When Sc2InAlN4 in P2/m is calculated with PBEsol, the formation enthalpy is -1.24 eV atom⁻¹.

When AuBiH4 in Cmmm (under 6 GPa) is calculated with PBE+D3(BJ), the DOS within ~0.2 eV of EF is 0.207 states/eV per atom.

We ran r²SCAN+rVV10 on PtTe2 in P-3m1 and found that its cell volume per atom is 25.1 Å³/atom. Experimentally, PtTe2 (P-3m1) has a volume of 24.43 Å³/atom (diffraction).

When PdNi2 in P-3m1 is calculated with WC (remark: doubtful: the cell isn't fully relaxed), the DOS within ~0.2 eV of EF is 1.160 states/eV per atom, the average vF is 2.797 10⁵ m/s and the highest spin moment of any atom is 0.001 μ_B.

We ran GFN1-xTB (tight binding) on SnSi5 in P3m1 and found that its elastic stiffness c44 is 30.40 GPa, its Poisson's ratio (Hill) is 0.298, its empirical Vickers hardness estimate is 5.378 GPa, its longitudinal acoustic velocity (polycrystalline average) is 6.354 km/s, its polycrystalline transverse sound velocity is 3.409 km/s and its Debye temperature ΘD from the average sound velocity is 396.2 K.

When MgGeO3 in Cm (+1% uniaxial strain along [100]) is calculated with r2SCAN, the theoretical bandgap is 0.83 eV. When unstrained MgGeO3 (Pbca) is measured, the optical gap is 5.68 eV (polycrystal, 295 K, diffuse reflectance).

We ran PBEsol on ZrNbP in Pnma (-1.2% biaxial strain in the (001) plane) and found that its DOS within ~0.4 eV of EF is 0.428 states/eV per atom, its E_strained − E_unstrained is 6.249 meV per atom and its mean in-plane normal stress in the tension-positive convention is -4.936 GPa.

When silver tantalate (AgTaO3) in Pm-3m ((001) biaxial strain, ε = -2%) is calculated with PBEsol, the theoretical bandgap is 1.63 eV.

When Al2AsSb in P3m1 is calculated with PET-OMat-S+D3(BJ) (machine-learned potential) (remark: without LO-TO splitting), the highest optical phonon frequency at Γ is 374 cm-1.

When SnSiC2 in P-4m2 is calculated with LDA, the theoretical lowest direct band-gap energy E_dir is 2.097 eV.

When R8 elemental silicon is calculated with EDIP (force field) (remark: doubtful: it relaxed to a cell whose proportions differ from the given one's by over 8%), the GH is 12.37 GPa, the Young's modulus E in the Hill approximation is 35.67 GPa, the energy relative to the diamond cubic phase is 272.3 meV per atom, the Poisson's ratio (Hill) is 0.441, the empirical Vickers hardness estimate is 1.868 GPa and the longitudinal acoustic velocity (polycrystalline average) is 6.841 km/s. In experiments on Si (Fd-3m), the shear modulus is 66.6 GPa (isotropic aggregate from single-crystal elastic constants), the Poisson's ratio is 0.279, the microindentation hardness is 1150 kgf/mm² and the longitudinal speed of sound is 8.43 km/s (approximate). In experiments on Si (phase not stated), the Young's modulus is 160 GPa (membrane material).

We ran PBEsol on Ti3Mo3C2O4 in P-3m1 and found that its elastic stiffness c44 is 121.6 GPa, its Poisson's ratio (Hill) is 0.278, its longitudinal acoustic velocity (polycrystalline average) is 8.008 km/s, its polycrystalline transverse sound velocity is 4.441 km/s and its Debye temperature ΘD from the average sound velocity is 681.8 K.

When HfVS4 in P-6m2 ((10-10)-layered antiferromagnetic order) is calculated with vdW-DF-C09 (remark: doubtful: it includes the strain energy of another functional's geometry), the ΔE with respect to the FM-initialized state is 28.52 meV per V atom.

When L10 AuCu is calculated with PET-OMAD-S (machine-learned potential), the relative energy vs. the P-6m2 polymorph is -80.92 meV per atom.

When LaYCr2O6 in R3 (+2% axial strain in the [0001] direction) is calculated with MACE-MPA-0 (machine-learned potential), the cell volume per atom is 12.1 Å³/atom.

We ran LDA on Mg2PtO4 in Imma (-2.25% axial strain in the [001] direction) and found that its theoretical bandgap is 1.03 eV.

When InAu2Sb3 in Imm2 is calculated with PET-MAD-S 1.6 (machine-learned potential), the cell volume per atom is 28.0 Å³/atom.

When Al4SbAs3 in P-43m (-3% axial strain in the [001] direction) is calculated with PBE, the conduction-band effective mass is 0.14 m0.

When W2MoO9 in Cmmm (-0.8% biaxial strain in the (001) plane) is calculated with PBEsol, the theoretical lowest direct band-gap energy E_dir is 1.044 eV.

We ran PBEsol on Mg2SnGeO6 in R3 and found that its conduction-band effective mass is 0.31 m0.

When perovskite potassium zinc trifluoride in Pm-3m (-0.75% axial strain in the [001] direction) is calculated with PBE, the cell volume per atom is 14.0 Å³/atom. Experiment gives unstrained KZnF3 (Pm-3m) a volume of 13.29 Å³/atom (diffraction).

We ran MACE-MPA-0 (machine-learned potential) on InAl3N4 in Pm and found that its cell volume per atom is 11.9 Å³/atom.

We ran rev-vdW-DF2 on PbSnCTe in R3m (+2% axial strain in the [11-20] direction) and found that its DOS within ~0.2 eV of EF is 0.331 states/eV per atom and its uniaxial tensile stress (negative in compression) is 1.195 GPa.

We ran revTPSS on CdMnTe2 in Pmmm and found that its highest spin moment of any atom is 4.152 μ_B.

We ran PBE on zinc-blende gallium(III) antimonide in F-43m and found that its D_calc is 5.297 g/cc, its mean nearest-neighbor separation is 2.691 Å, its lattice parameter a is 6.215 Å and its avg. NN distance at the Ga site (4 neighbors) is 2.691 Å. Experimentally, GaSb (F-43m) has a density of 5.6 g/cm³ (solid at its melting point) and a = 6.13 Å (zincblende).

When TiMoPt3Co3 in P-4m2 is calculated with PBE, the magnetic moment is 0.17 μB/atom.

When rock-salt rubidium chloride in Fm-3m ((001) biaxial strain, ε = -1.5%) is calculated with HSE06, the theoretical lowest direct band-gap energy E_dir is 6.344 eV. In the lab, unstrained RbCl (Fm-3m) shows a band gap of 8.3 eV.

We ran PBE on Sn2PtS5Se in Cm ((100) plane strained biaxially by +3%, remaining dimensions unchanged) and found that its theoretical bandgap is 0.91 eV.

When TlCd in P4/mmm is calculated with PBEsol, the DOS within ~0.4 eV of EF is 0.419 states/eV per atom, the direction-averaged Drude plasma frequency is 9.265 eV, the unscreened plasma energy in the basal plane is 9.261 eV, the Drude ħω_p (c-axis component) is 9.275 eV, the product of resistivity and electron mean free path, averaged over directions is 7.902 10⁻¹⁶ Ω m² and the resistivity–mean free path product in the basal plane is 7.939 10⁻¹⁶ Ω m².

When GeC3 in Pmm2 is calculated with PBE+D3(BJ), the D_calc is 3.859 g/cc, the mean nearest-neighbor separation is 1.539 Å, the lattice parameter a is 2.802 Å, the unit cell dimension b is 6.567 Å, the unit-cell edge length c is 5.082 Å and the avg. NN distance at the Ge site (3 neighbors) is 1.831 Å.

When YSn3 in Fm-3m is calculated with r²SCAN+D3(BJ)+SOC, the DOS within ~0.2 eV of EF is 0.661 states/eV per atom and the average vF is 6.192 10⁵ m/s.

When Cd5SeTe4 in R3m is calculated with bond-order (force field), the cell volume per atom is 32.7 Å³/atom.